Simulation summary

1. ordered Mg$_{0.5}$Cd$_{0.5}$Se (space group Cm, monoclinic): DFT (PBEsol) volume 27.2 Å³ per atom
2. intermetallic TaPd (space group P4/nmm, tetragonal), under biaxial strain of +1.5% in the (001) plane: r2SCAN meta-GGA volume 16.6 Å³ per atom
3. intermetallic CaMg$_{5}$Bi$_{4}$ (space group P$\bar{3}$m1, trigonal): DFT-LDA volume 27.5 Å³ per atom
4. Cs2VI3F (space group Immm), +1% uniaxial strain along [010]: HSE06 hybrid DFT volume 37.8 Å³ per atom
5. tantalum gallium boride Ta$_{2}$GaB (space group R3m, rhombohedral): PET-OMAD-S (machine-learned potential) volume 14.7 Å³ per atom
6. hexagonal close-packed zinc, initially HCP: DFT-LDA volume 13.2 Å³ per atom [experiment: volume 15.21 Å³/atom (diffraction)]
7. LaFBrI (space group R3m, rhombohedral): rVV10 volume 29.3 Å³ per atom
8. strontium tantalum nitride SrTaN$_{2}$ (space group R$\bar{3}$m, rhombohedral): r2SCAN meta-GGA volume 13.2 Å³ per atom
9. NaGeSb (space group P6$_{3}$mc, hexagonal): r2SCAN-L volume 27.9 Å³ per atom
10. intermetallic HfZr$_{2}$Au (space group P4/mmm, tetragonal): PET-OMat-S (machine-learned potential) volume 21.4 Å³ per atom
11. intermetallic HfPd$_{5}$ (space group Cmmm, orthorhombic): SevenNet-l3i5 (machine-learned potential) volume 16.0 Å³ per atom
12. intermetallic Ta$_{3}$Mo$_{2}$ (space group I4/mmm, tetragonal): HSEsol volume 16.5 Å³ per atom